Simulation summary

At the MACE-MPA-0 (machine-learned potential) level, Ta3NbW2Pt2 (Pmm2) (remark: without LO-TO splitting) shows a highest-frequency Γ mode without LO–TO splitting of 178 1/cm.
At the DFT-PBEsol level, Li$_{2}$MnSiTe$_{4}$ (I-42m) (remark: without LO-TO splitting) shows a highest-frequency Γ mode without LO–TO splitting of 369 1/cm.
According to DFT-PBEsol, Ge3Si (P21/m) (remark: without LO-TO splitting) has a highest-frequency Γ mode without LO–TO splitting of 463 1/cm.
According to SevenNet-l3i5 (machine-learned potential), BaO$_{3}$Sb (C2/m) (remark: without LO-TO splitting) has a highest-frequency Γ mode without LO–TO splitting of 548 1/cm. Experiment gives BaO3Sb (breathing-distorted cubic perovskite, Fm-3m) a highest zone-centre phonon of 672 cm⁻¹ (powder, Raman scattering).
According to PET-OMAD-S (machine-learned potential), Ag$_{6}$InSn (P-6m2) (remark: without LO-TO splitting) has a highest-frequency Γ mode without LO–TO splitting of 164 1/cm.
At the MACE-MPA-0 (machine-learned potential) level, LaO$_{6}$Ru$_{2}$Sc (C2/m) (remark: without LO-TO splitting) shows a highest-frequency Γ mode without LO–TO splitting of 860 1/cm.
At the MACE-MPA-0 (machine-learned potential) level, LaCu2BiO2Se2 (P4mm) (remark: without LO-TO splitting) shows a highest-frequency Γ mode without LO–TO splitting of 377 1/cm.
At the DFT-PBEsol level, BeHg$_{2}$Se$_{2}$Te (P3m1) (remark: without LO-TO splitting) shows a highest-frequency Γ mode without LO–TO splitting of 509 1/cm.
At the DFT-HSE06 level, InNb$_{2}$Ti (P4$_{2}$/mmc) (remark: without LO-TO splitting) shows a highest-frequency Γ mode without LO–TO splitting of 294 1/cm.
According to PET-OMat-S (machine-learned potential), C$_{2}$OsU$_{2}$ (I4/mmm) (+1.2% isotropic strain within the (001) plane) (remark: without LO-TO splitting) has a highest-frequency Γ mode without LO–TO splitting of 611 1/cm.
At the PET-OMat-S (machine-learned potential) level, TiMn4Mo5 (P4/mmm) (remark: without LO-TO splitting) shows a highest-frequency Γ mode without LO–TO splitting of 289 1/cm.
At the SevenNet-0 (machine-learned potential) level, neptunium monosulfide (Fm-3m) (+1.6% isotropic strain within the (001) plane) (remark: without LO-TO splitting) shows a highest-frequency Γ mode without LO–TO splitting of 214 1/cm.